Simulation summary

When PbHfO3 [P4mm] is calculated with revTPSS, the total-energy difference E − E_Pm-3m is -26.81 meV/atom.
We ran WC on NaNbO3 [Pm] (remark: doubtful: it includes the strain energy of another functional's geometry) and found that its total-energy difference E − E_Pm-3m is -6.11 meV/atom.
When SrSnO3 [P4/mbm] is calculated with GGA-PBE, the total-energy difference E − E_Pm-3m is -26.71 meV/atom.
We ran SevenNet-l3i5 (machine-learned potential) on tetragonal SrZrO3 and found that its total-energy difference E − E_Pm-3m is -41.95 meV/atom.
We ran GGA-PBE on PbZrO3 [Pnma] and found that its total-energy difference E − E_Pm-3m is -40.28 meV/atom.
We ran GGA-PBEsol on cubic SrTiO3 (optimization started from an orthorhombic Pmmm cell) and found that its total-energy difference E − E_Pm-3m is -0.04 meV/atom, its polycrystalline Poisson's ratio ν (Hill average) is 0.238, its isotropic aggregate VP is 8.140 km s⁻¹, its vt (polycrystal) is 4.773 km s⁻¹ and its Debye characteristic temperature from elastic data is 691.4 K. In experiments on it, the Poisson's ratio is 0.23, the longitudinal speed of sound is 8.03 km/s (perovskite, isotropic aggregate value), the transverse speed of sound is 4.778 km/s (perovskite, 298 K, Hill average of single-crystal elastic constants, ultrasonic pulse) and the Debye temperature is 515 K (from heat capacity below 9 K, on a single crystal).
We ran GGA-PBE on tetragonal PbTiO3 [P4mm] (remark: doubtful: it includes the strain energy of another functional's geometry) and found that its total-energy difference E − E_Pm-3m is -36.39 meV/atom.
We ran GGA-PBEsol on LaAlO3 [Imma] and found that its total-energy difference E − E_Pm-3m is -5.41 meV/atom.